Calculated properties

Q: What does DFT-PBEsol give for ordered Sn0.5Si0.5O2 (#14) (external pressure of 2 GPa)?
A: The lattice constant a is 5.258 Å, the lattice constant b is 4.538 Å, the lattice constant c is 5.267 Å, the density is 5.978 g/cm³, the mean distance to the nearest neighbour is 1.818 Å and the shortest distance from Sn to its first shell of neighbours is 2.017 Å.

Task: estimate the PBE+U result for Ba4Sc2Fe2O9 (#69).
Answer: lattice constant a 8.325 Å, lattice constant b 8.542 Å and lattice constant c 16.04 Å

Task: estimate the rev-vdW-DF2 result for TaSi2C3 (Imm2) (+1% biaxial strain in the (001) plane).
Answer: lattice constant a 2.814 Å, lattice constant b 3.119 Å, lattice constant c 16.04 Å, density 6.445 g/cm³, mean distance to the nearest neighbour 1.830 Å and shortest distance from C to its first shell of neighbours 1.647 Å

Task: estimate the DFT-PBEsol result for CaPd5 (#191) ((0001) plane strained biaxially by -0.8%).
Answer: lattice constant a 5.215 Å, lattice constant c 4.411 Å, density 9.145 g/cm³, mean distance to the nearest neighbour 2.696 Å, shortest distance from Ca to its first shell of neighbours 3.011 Å and longest distance from Ca to its first shell of neighbours 3.415 Å
Experimentally, unstrained CaPd5 (P6/mmm) has a = 5.147, c = 4.224 Å (diffraction).

Q: What does DFT-PBEsol give for WGeSi (#107) ((001) plane strained biaxially by -1.5%)?
A: The lattice constant a is 3.208 Å, the lattice constant c is 8.070 Å, the density is 11.38 g/cm³, the mean distance to the nearest neighbour is 2.619 Å, the shortest distance from Ge to its first shell of neighbours is 2.648 Å and the longest distance from Ge to its first shell of neighbours is 2.667 Å.

Task: estimate the DFT-r2SCAN result for CaAl2SnO6 (R32) (at 15 GPa).
Answer: lattice constant a 5.103 Å, lattice constant c 12.39 Å, density 5.504 g/cm³, mean distance to the nearest neighbour 1.896 Å, shortest distance from Ca to its first shell of neighbours 2.192 Å and longest distance from Ca to its first shell of neighbours 2.192 Å

Task: estimate the DFT-PBEsol result for TaNbSi2 (R-3m) (at 20 GPa).
Answer: lattice constant a 3.490 Å, lattice constant c 17.09 Å, density 9.120 g/cm³, mean distance to the nearest neighbour 2.466 Å, shortest distance from Si to its first shell of neighbours 2.465 Å and longest distance from Si to its first shell of neighbours 2.470 Å

Task: estimate the DFT-PBEsol result for ordered Zr0.75Ti0.25O2 (#115) (external pressure of 6 GPa).
Answer: lattice constant a 3.510 Å, lattice constant c 10.17 Å, density 5.958 g/cm³, mean distance to the nearest neighbour 2.027 Å, shortest distance from O to its first shell of neighbours 1.983 Å and longest distance from O to its first shell of neighbours 2.047 Å

Task: estimate the PBE+D3(BJ) result for WMoSe4 (P-3m1).
Answer: lattice constant a 3.276 Å, lattice constant c 25.48 Å, density 8.351 g/cm³, mean distance to the nearest neighbour 2.530 Å, shortest distance from W to its first shell of neighbours 2.534 Å and longest distance from W to its first shell of neighbours 2.534 Å

Task: estimate the DFT-PBEsol result for Cs2GeCl3I3 (R3m) (+1.5% uniaxial strain along [0001]).
Answer: lattice constant a 7.811 Å, lattice constant c 18.89 Å, density 4.121 g/cm³, mean distance to the nearest neighbour 2.786 Å, shortest distance from Ge to its first shell of neighbours 2.312 Å and longest distance from Ge to its first shell of neighbours 2.312 Å

Task: estimate the DFT-PBE result for chalcopyrite CuInSe2 (I-42d) (+2% biaxial strain in the (001) plane).
Answer: lattice constant a 5.987 Å, lattice constant c 11.51 Å, density 5.416 g/cm³, mean distance to the nearest neighbour 2.513 Å, shortest distance from Se to its first shell of neighbours 2.463 Å and longest distance from Se to its first shell of neighbours 2.663 Å
As measured, unstrained CuInSe2 (I-42d) has a = 5.77, c = 11.55 Å (experimental value quoted from Hahn et al.). As measured, unstrained CuInSe2 (chalcopyrite, I-42d) has a density of 5.65 g/cm³.

Task: estimate the DFT-PBEsol result for Pb2HfNbO6 (#123) ((001) plane strained biaxially by -0.75%).
Answer: lattice constant a 4.041 Å, lattice constant c 8.197 Å, density 9.700 g/cm³, mean distance to the nearest neighbour 2.187 Å, shortest distance from Hf to its first shell of neighbours 2.020 Å and longest distance from Hf to its first shell of neighbours 2.080 Å

Task: estimate the DFT-PBE result for HfZrNb3CN4 (#44).
Answer: lattice constant a 3.180 Å, lattice constant b 4.463 Å, lattice constant c 16.04 Å, density 8.995 g/cm³, mean distance to the nearest neighbour 2.223 Å and shortest distance from C to its first shell of neighbours 2.232 Å

Q: What does DFT-r2SCAN give for Ir3Ge7-type molybdenum antimonide (+0.5% [111] uniaxial strain)?
A: The lattice constant a is 9.628 Å, the density is 8.486 g/cm³, the mean distance to the nearest neighbour is 2.810 Å, the shortest distance from Sb to its first shell of neighbours is 2.795 Å, the longest distance from Sb to its first shell of neighbours is 3.101 Å and the mean transverse strain is -0.127 %.
In experiments on unstrained Mo3Sb7 (cubic Ir3Ge7-type, Im-3m), a = 9.551 Å (powder X-ray diffraction).

Q: What does DFT (LDA) give for RuNbO4 (#65) (+2.4% [100] uniaxial strain)?
A: The lattice constant a is 6.599 Å, the lattice constant b is 6.573 Å, the lattice constant c is 3.027 Å, the density is 6.526 g/cm³, the mean distance to the nearest neighbour is 1.989 Å and the shortest distance from Ru to its first shell of neighbours is 1.984 Å.

Q: What does PBE+D3(BJ) give for ordered MoTe0.75S1.25 (#8) ((100) plane strained biaxially by -1%)?
A: The lattice constant a is 26.43 Å, the lattice constant b is 3.242 Å, the lattice constant c is 5.554 Å, the density is 6.556 g/cm³, the mean distance to the nearest neighbour is 2.468 Å and the shortest distance from Mo to its first shell of neighbours is 2.378 Å.

Q: What does DFT-PBE give for SrCr9P5 (P63/mmc)?
A: The lattice constant a is 6.919 Å and the lattice constant c is 10.14 Å.

Task: estimate the PBE+U result for CsVWO6 (Imma).
Answer: lattice constant a 7.126 Å, lattice constant b 7.367 Å and lattice constant c 10.27 Å

Q: What does PBE+D3(BJ) give for ordered Bi2S1.5Te1.5 (#160) (-2% [1-100] uniaxial strain)?
A: The lattice constant a is 4.130 Å, the lattice constant c is 58.12 Å, the density is 7.535 g/cm³, the mean distance to the nearest neighbour is 2.938 Å, the shortest distance from Te to its first shell of neighbours is 3.008 Å and the longest distance from Te to its first shell of neighbours is 3.030 Å.

Q: What does DFT-PBEsol give for PtNiGeSi (#99)?
A: The lattice constant a is 3.360 Å, the lattice constant c is 4.856 Å, the density is 10.73 g/cm³ and the mean distance to the nearest neighbour is 2.352 Å.

Q: What does DFT-PBE give for nickel oxide (#166) ((0001) plane strained biaxially by +3%)?
A: The lattice constant a is 3.062 Å, the lattice constant c is 6.959 Å, the density is 6.587 g/cm³, the mean distance to the nearest neighbour is 2.114 Å, the shortest distance from O to its first shell of neighbours is 2.114 Å and the longest distance from O to its first shell of neighbours is 2.114 Å.
Experimentally, unstrained NiO (NaCl type, rhombohedrally distorted, R-3m) has a = 4.18 Å. Experimentally, unstrained NiO (trigonal, R-3m) has a density of 6.79 g/cm³ (296 K, X-ray density).

Q: What does DFT-PBEsol give for ordered InAs0.75Sb0.25 (#8) ((001) plane strained biaxially by -1%)?
A: The lattice constant a is 16.08 Å, the lattice constant b is 4.333 Å, the lattice constant c is 7.600 Å, the density is 5.679 g/cm³, the mean distance to the nearest neighbour is 2.650 Å and the shortest distance from As to its first shell of neighbours is 2.619 Å.

Task: estimate the DFT-PBEsol result for La2Co3 (Cmce) (-1% biaxial strain in the (001) plane).
Answer: lattice constant a 4.645 Å, lattice constant b 10.03 Å, lattice constant c 7.779 Å, density 8.334 g/cm³, mean distance to the nearest neighbour 2.560 Å and shortest distance from La to its first shell of neighbours 2.866 Å
Measurements on La2Co3 (Cmce) find a = 4.853, b = 10.35, c = 7.801 Å (on the paper's own axes).

Q: What does rev-vdW-DF2 give for CuFeI4 (#8) ((001) plane strained biaxially by -3%)?
A: The lattice constant a is 6.869 Å, the lattice constant b is 3.742 Å, the lattice constant c is 13.50 Å, the density is 6.007 g/cm³, the mean distance to the nearest neighbour is 2.713 Å and the shortest distance from I to its first shell of neighbours is 2.667 Å.